Compound	Space group	Case	Theory	Remark	Result	observed
ZrHf3Si2Ge2	Pmm2	-	DFT (PBEsol)	-	ΔH$_{f}$ -0.56 eV per atom	-
Pb$_{2}$TiSnO$_{6}$	P4/mmm, no. 123	P = 15 GPa	hybrid DFT (HSE06)	-	calculated E$_{gap}$ 2.93 eV	-
ordered WS$_{1.5}$Se$_{0.5}$	P$\bar{3}$m1, no. 164	-	PET-OMat-S (machine-learned potential)	doubtful: it includes the strain energy of another functional's geometry	ΔH$_{f}$ -0.72 eV per atom	-
SnPt3S4	Pmmm	-	DFT (LDA)	-	volume 19.7 Å^3/atom	-
AuZn$_{3}$	Pm$\bar{3}$m, no. 221	with the lattice vectors of AuCu$_{3}$	PW91	-	compression modulus 195 GPa	-
LiIn	Pm$\bar{3}$m, no. 221	with the lattice vectors of RhIn	DFT (PBE)	-	C$_{44}$ 53.71 GPa; Poisson's ratio (Hill) 0.278; aggregate compressional wave velocity V$_{P}$ 4.173 km/s; isotropic aggregate V$_{S}$ 2.314 km/s; θ$_{D}$^el 298.5 K	-
ordered GeS$_{0.125}$Se$_{0.875}$	Cm, no. 8	-1.5% [010] uniaxial strain	GLLB-SC	doubtful: the k-points may have missed a band edge, or a crossing of bands	calculated E$_{gap}$ 1.42 eV	-
Ag3Cu3N2	P-4m2	+1.5% uniaxial strain along [110], other dimensions held	DFT (PBE)	-	calculated E$_{gap}$ 0.43 eV	-
ordered Na$_{0.5}$Li$_{0.5}$CuO	Immm, no. 71	-	MACE-MPA-0 (machine-learned potential)	-	ΔH$_{f}$ -1.15 eV per atom	-
Ta$_{3}$VO$_{10}$	Amm2, no. 38	-	PET-OMat-S (machine-learned potential)	-	volume 16.9 Å^3/atom	-
ordered AuIn$_{0.5}$Ga$_{0.5}$O$_{2}$	C2/m, no. 12	-1% [001] uniaxial strain	DFT (r2SCAN)	-	calculated E$_{gap}$ 0.18 eV	-
Ga$_{3}$NAs$_{2}$	Imm2, no. 44	-	DFT (PBE)	-	calculated E$_{gap}$ 0.00 eV	-
antiperovskite Ca$_{3}$PbO	Pm$\bar{3}$m, no. 221	-	PBE+D3	doubtful	volume 22.6 Å^3/atom	volume 22.77 Å³/atom (diffraction)
PdNiZn$_{2}$	P4/mmm, no. 123	-1.6% [110] uniaxial strain	DFT (PBE)	-	a 2.983 Å; lattice constant c 5.978 Å; theoretical density 9.239 g/cm^3; mean nearest-neighbor separation 2.553 Å; d$_{min}$(Pd–first shell) 2.651 Å; longest Pd–X distance (X = first-shell neighbor) 2.989 Å	-
rutile SnO$_{2}$	-	(001) in-plane biaxial strain of -1%	DFT (PBEsol)	-	strain energy E$_{s}$ 2.494 meV/atom; direction-averaged in-plane stress σ$_{ip}$ (positive for tension) -2.974 GPa	-
Mn$_{2}$P$_{3}$O$_{10}$	P2$_{1}$/m, no. 11	-	PBE+U	-	ΔH$_{f}$ -2.52 eV per atom	-
WMn2Al	Fm-3m	-	DFT (r2SCAN)	-	density of states within about 0.2 eV of the Fermi energy 0.381 states/eV per atom; mean magnitude of the group velocity on the Fermi surface 3.711 10⁵ m/s; DOS spin polarization near E$_{F}$ 7.62 %; maximum site-projected spin moment 3.246 Bohr magnetons	-
IrRh$_{2}$Co$_{9}$	P$\bar{6}$2m, no. 189	biaxially strained by +2.25% in the (0001) plane, cell otherwise fixed	DFT (PBE)	-	DOS spin polarization near E$_{F}$ -39.68 %; maximum site-projected spin moment 1.809 Bohr magnetons; strain energy E$_{s}$ 18.37 meV/atom; direction-averaged in-plane stress σ$_{ip}$ (positive for tension) 10.71 GPa	-
ordered Ge$_{0.5}$Si$_{4.5}$C$_{2}$	Cm, no. 8	(100) in-plane biaxial strain of +1%	GFN1-xTB (tight binding)	-	volume 15.7 Å^3/atom	-
TaTiN$_{2}$	Imm2, no. 44	-	DFT (r2SCAN)	-	volume 10.3 Å^3/atom	-
ordered MoSe$_{0.5}$Te$_{1.5}$	-	freestanding sheet, uniaxial strain ε$_{yy}$ = -0.5%, y in-plane and ⊥ shortest lattice vector	RPBE	doubtful	EA 3.44 eV	-
defect chalcopyrite ZnGa2S4	I-4	-0.5% uniaxial strain along [100]	DFT (r2SCAN)	-	conduction-band effective mass 0.25 m₀	-
TiNiSi$_{4}$	R$\bar{3}$m, no. 166	-	DFT (r2SCAN)	-	density of states within about 0.2 eV of the Fermi energy 0.315 states/eV per atom	-
NaSnClBr$_{2}$	P4/mmm, no. 123	-	DFT (PBE)	-	a 5.854 Å; lattice constant c 5.507 Å; theoretical density 2.965 g/cm^3; mean nearest-neighbor separation 3.076 Å	-